When Zr5Al2C3 (R-3m) is calculated with MACE-MPA-0 (machine-learned potential), the elastic tensor component C44 is 100.9 GPa, the Poisson's ratio (Voigt–Reuss–Hill average) is 0.236, the polycrystalline longitudinal elastic wave velocity vl is 7.218 km s⁻¹, the transverse acoustic velocity vT in polycrystalline form is 4.242 km s⁻¹ and the θD^el is 550.0 K. When Ti3Co2Au3 (P-62m) is calculated with EAM (force field), the elastic tensor component C44 is 44.52 GPa, the Poisson's ratio (Voigt–Reuss–Hill average) is 0.378, the polycrystalline longitudinal elastic wave velocity vl is 4.010 km s⁻¹, the transverse acoustic velocity vT in polycrystalline form is 1.778 km s⁻¹ and the θD^el is 235.9 K. We ran SevenNet-0 (machine-learned potential) on IrRh4 (I4/m) and found that its elastic tensor component C44 is 91.99 GPa, its Poisson's ratio (Voigt–Reuss–Hill average) is 0.385, its polycrystalline longitudinal elastic wave velocity vl is 4.924 km s⁻¹, its transverse acoustic velocity vT in polycrystalline form is 2.126 km s⁻¹ and its θD^el is 294.7 K. We ran r2SCAN on Ga2In4As3Sb3 (P3m1) and found that its elastic tensor component C44 is 23.88 GPa, its Poisson's ratio (Voigt–Reuss–Hill average) is 0.271, its Vickers hardness (empirical model) is 4.101 GPa, its polycrystalline longitudinal elastic wave velocity vl is 3.973 km s⁻¹, its transverse acoustic velocity vT in polycrystalline form is 2.225 km s⁻¹ and its θD^el is 237.3 K. We ran MACE-MPA-0 (machine-learned potential) on PtAl5 (P-3m1) and found that its elastic tensor component C44 is 33.12 GPa, its Poisson's ratio (Voigt–Reuss–Hill average) is 0.365, its polycrystalline longitudinal elastic wave velocity vl is 4.769 km s⁻¹, its transverse acoustic velocity vT in polycrystalline form is 2.196 km s⁻¹ and its θD^el is 291.1 K. When ZrNbPd12Sb2 (I4/mmm) is calculated with PET-OMat-S (machine-learned potential), the elastic tensor component C44 is 65.94 GPa, the Poisson's ratio (Voigt–Reuss–Hill average) is 0.352, the polycrystalline longitudinal elastic wave velocity vl is 4.487 km s⁻¹, the transverse acoustic velocity vT in polycrystalline form is 2.145 km s⁻¹ and the θD^el is 282.9 K. We ran r2SCAN on TlIrS2 (P63/mmc) (using the CsIrS2 cell parameters) and found that its elastic tensor component C44 is 8.59 GPa, its Poisson's ratio (Voigt–Reuss–Hill average) is 0.310, its polycrystalline longitudinal elastic wave velocity vl is 2.977 km s⁻¹, its transverse acoustic velocity vT in polycrystalline form is 1.562 km s⁻¹ and its θD^el is 184.6 K. We ran PET-MAD-S 1.6 (machine-learned potential) on Cd2ZnSb2 (P3m1) (using the Mg2ZnSb2 cell parameters) and found that its elastic tensor component C44 is 11.60 GPa, its Poisson's ratio (Voigt–Reuss–Hill average) is 0.389, its polycrystalline longitudinal elastic wave velocity vl is 3.329 km s⁻¹, its transverse acoustic velocity vT in polycrystalline form is 1.421 km s⁻¹ and its θD^el is 164.2 K. We ran MACE-MPA-0 (machine-learned potential) on ScInO3 (R-3) and found that its elastic tensor component C44 is 42.66 GPa, its Poisson's ratio (Voigt–Reuss–Hill average) is 0.295, its polycrystalline longitudinal elastic wave velocity vl is 6.219 km s⁻¹, its transverse acoustic velocity vT in polycrystalline form is 3.356 km s⁻¹ and its θD^el is 468.1 K. When Ta8Co (I4/mmm) is calculated with SevenNet-l3i5 (machine-learned potential), the elastic tensor component C44 is 39.22 GPa, the Poisson's ratio (Voigt–Reuss–Hill average) is 0.410, the polycrystalline longitudinal elastic wave velocity vl is 4.017 km s⁻¹, the transverse acoustic velocity vT in polycrystalline form is 1.569 km s⁻¹ and the θD^el is 204.3 K. When Hf2Co2Ag (P4/mbm) is calculated with PET-OMat-S (machine-learned potential), the elastic tensor component C44 is 59.21 GPa, the Poisson's ratio (Voigt–Reuss–Hill average) is 0.343, the polycrystalline longitudinal elastic wave velocity vl is 4.193 km s⁻¹, the transverse acoustic velocity vT in polycrystalline form is 2.051 km s⁻¹ and the θD^el is 271.3 K. When platinum (Pt) is calculated with r2SCAN, the elastic tensor component C44 is 54.92 GPa, the Poisson's ratio (Voigt–Reuss–Hill average) is 0.414, the polycrystalline longitudinal elastic wave velocity vl is 4.001 km s⁻¹, the transverse acoustic velocity vT in polycrystalline form is 1.534 km s⁻¹ and the θD^el is 208.7 K. As measured, Pt (Fm-3m) has a C44 of 76.5 GPa (fcc), a Poisson's ratio of 0.38 (fcc, commercial purity), a longitudinal speed of sound of 4.08 km/s (polycrystal), a transverse speed of sound of 1730 m/s (293 K) and a Debye temperature of 240 K (low-temperature value). When In5AlP5Sb (P3m1) is calculated with PBEsol, the elastic tensor component C44 is 25.43 GPa, the Poisson's ratio (Voigt–Reuss–Hill average) is 0.301, the Vickers hardness (empirical model) is 4.372 GPa, the polycrystalline longitudinal elastic wave velocity vl is 4.656 km s⁻¹, the transverse acoustic velocity vT in polycrystalline form is 2.486 km s⁻¹ and the θD^el is 279.3 K. We ran PET-OMat-S (machine-learned potential) on Ta4AlW5 (P4/mmm) and found that its elastic tensor component C44 is 63.88 GPa, its Poisson's ratio (Voigt–Reuss–Hill average) is 0.358, its polycrystalline longitudinal elastic wave velocity vl is 4.417 km s⁻¹, its transverse acoustic velocity vT in polycrystalline form is 2.076 km s⁻¹ and its θD^el is 271.6 K. We ran PET-OMat-S (machine-learned potential) on Ti4Ru3 (R-3) and found that its elastic tensor component C44 is 92.35 GPa, its Poisson's ratio (Voigt–Reuss–Hill average) is 0.309, its polycrystalline longitudinal elastic wave velocity vl is 6.123 km s⁻¹, its transverse acoustic velocity vT in polycrystalline form is 3.219 km s⁻¹ and its θD^el is 435.7 K. When YSc2Al2N5 (R3m) is calculated with PET-OMAD-S (machine-learned potential), the elastic tensor component C44 is 121.6 GPa, the Poisson's ratio (Voigt–Reuss–Hill average) is 0.225, the polycrystalline longitudinal elastic wave velocity vl is 9.003 km s⁻¹, the transverse acoustic velocity vT in polycrystalline form is 5.364 km s⁻¹ and the θD^el is 804.6 K. When NaCaYF6 (P3) is calculated with PET-MAD-S 1.6 (machine-learned potential), the elastic tensor component C44 is 53.52 GPa, the Poisson's ratio (Voigt–Reuss–Hill average) is 0.266, the polycrystalline longitudinal elastic wave velocity vl is 6.150 km s⁻¹, the transverse acoustic velocity vT in polycrystalline form is 3.475 km s⁻¹ and the θD^el is 501.2 K. When LiYTi2O6 (R3) is calculated with SevenNet-l3i5 (machine-learned potential), the elastic tensor component C44 is 25.22 GPa, the Poisson's ratio (Voigt–Reuss–Hill average) is 0.365, the polycrystalline longitudinal elastic wave velocity vl is 6.126 km s⁻¹, the transverse acoustic velocity vT in polycrystalline form is 2.821 km s⁻¹ and the θD^el is 421.5 K. We ran MACE-MPA-0 (machine-learned potential) on AgCuPS4 (I-4) and found that its elastic tensor component C44 is 13.96 GPa, its Poisson's ratio (Voigt–Reuss–Hill average) is 0.353, its polycrystalline longitudinal elastic wave velocity vl is 3.441 km s⁻¹, its transverse acoustic velocity vT in polycrystalline form is 1.640 km s⁻¹ and its θD^el is 195.7 K. We ran PET-MAD-S 1.6 (machine-learned potential) on LiVTe2 (P63/mmc) and found that its elastic tensor component C44 is 31.74 GPa, its Poisson's ratio (Voigt–Reuss–Hill average) is 0.208, its polycrystalline longitudinal elastic wave velocity vl is 4.034 km s⁻¹, its transverse acoustic velocity vT in polycrystalline form is 2.450 km s⁻¹ and its θD^el is 290.0 K. When La2Au6Al (P-3m1) is calculated with MACE-MPA-0 (machine-learned potential), the elastic tensor component C44 is 20.17 GPa, the Poisson's ratio (Voigt–Reuss–Hill average) is 0.414, the polycrystalline longitudinal elastic wave velocity vl is 2.857 km s⁻¹, the transverse acoustic velocity vT in polycrystalline form is 1.095 km s⁻¹ and the θD^el is 131.5 K. We ran MACE-MPA-0 (machine-learned potential) on Hf5Sb4 (P63/mcm) and found that its elastic tensor component C44 is 28.76 GPa, its Poisson's ratio (Voigt–Reuss–Hill average) is 0.345, its polycrystalline longitudinal elastic wave velocity vl is 3.793 km s⁻¹, its transverse acoustic velocity vT in polycrystalline form is 1.843 km s⁻¹ and its θD^el is 220.8 K. We ran PET-OMat-S (machine-learned potential) on IrZn2Cu4 (R3m) and found that its elastic tensor component C44 is 31.68 GPa, its Poisson's ratio (Voigt–Reuss–Hill average) is 0.360, its polycrystalline longitudinal elastic wave velocity vl is 4.305 km s⁻¹, its transverse acoustic velocity vT in polycrystalline form is 2.016 km s⁻¹ and its θD^el is 286.4 K. We ran PET-OMAD-S (machine-learned potential) on MgCuCl3 (R-3) and found that its elastic tensor component C44 is 1.37 GPa and its Poisson's ratio (Voigt–Reuss–Hill average) is 0.314. We ran MACE-MPA-0 (machine-learned potential) on InSn2 (I4/mmm) (remark: doubtful: it relaxed to a cell whose proportions differ from the given one's by over 8%) and found that its elastic tensor component C44 is 11.44 GPa, its Poisson's ratio (Voigt–Reuss–Hill average) is 0.430, its polycrystalline longitudinal elastic wave velocity vl is 2.574 km s⁻¹, its transverse acoustic velocity vT in polycrystalline form is 0.903 km s⁻¹ and its θD^el is 101.1 K. When Pb4ZnS2Se3 (R-3m) is calculated with PBEsol (remark: doubtful: the cell is unstable against strain in DFT), the elastic tensor component C44 is 30.03 GPa, the Poisson's ratio (Voigt–Reuss–Hill average) is 0.381, the polycrystalline longitudinal elastic wave velocity vl is 3.208 km s⁻¹, the transverse acoustic velocity vT in polycrystalline form is 1.406 km s⁻¹ and the θD^el is 161.4 K. When Pb2MgSeTe2 (I4/mmm) is calculated with PET-OMat-S (machine-learned potential), the elastic tensor component C44 is 13.43 GPa, the Poisson's ratio (Voigt–Reuss–Hill average) is 0.239, the polycrystalline longitudinal elastic wave velocity vl is 3.017 km s⁻¹, the transverse acoustic velocity vT in polycrystalline form is 1.767 km s⁻¹ and the θD^el is 184.1 K. When LiCd2AlTe4 (I-42m) is calculated with MACE-MPA-0+D3(BJ) (machine-learned potential), the elastic tensor component C44 is 18.84 GPa, the Poisson's ratio (Voigt–Reuss–Hill average) is 0.345, the polycrystalline longitudinal elastic wave velocity vl is 3.142 km s⁻¹, the transverse acoustic velocity vT in polycrystalline form is 1.529 km s⁻¹ and the θD^el is 161.2 K. We ran MACE-MPA-0 (machine-learned potential) on Pt5InGe (P4/mmm) and found that its elastic tensor component C44 is 60.12 GPa, its Poisson's ratio (Voigt–Reuss–Hill average) is 0.367, its polycrystalline longitudinal elastic wave velocity vl is 4.003 km s⁻¹, its transverse acoustic velocity vT in polycrystalline form is 1.835 km s⁻¹ and its θD^el is 241.1 K. We ran MACE-MPA-0+D3(BJ) (machine-learned potential) on Bi2LaInO6 (R3) and found that its elastic tensor component C44 is 28.66 GPa, its Poisson's ratio (Voigt–Reuss–Hill average) is 0.407, its polycrystalline longitudinal elastic wave velocity vl is 3.636 km s⁻¹, its transverse acoustic velocity vT in polycrystalline form is 1.441 km s⁻¹ and its θD^el is 193.6 K. We ran PET-OMat-S (machine-learned potential) on Ta2Pd (I4/mcm) and found that its elastic tensor component C44 is 70.45 GPa, its Poisson's ratio (Voigt–Reuss–Hill average) is 0.350, its polycrystalline longitudinal elastic wave velocity vl is 4.461 km s⁻¹, its transverse acoustic velocity vT in polycrystalline form is 2.145 km s⁻¹ and its θD^el is 276.4 K. When CrMoN2 (P-3m1) is calculated with PET-OMat-S (machine-learned potential), the elastic tensor component C44 is 246.4 GPa, the Poisson's ratio (Voigt–Reuss–Hill average) is 0.221, the polycrystalline longitudinal elastic wave velocity vl is 8.084 km s⁻¹, the transverse acoustic velocity vT in polycrystalline form is 4.836 km s⁻¹ and the θD^el is 758.9 K.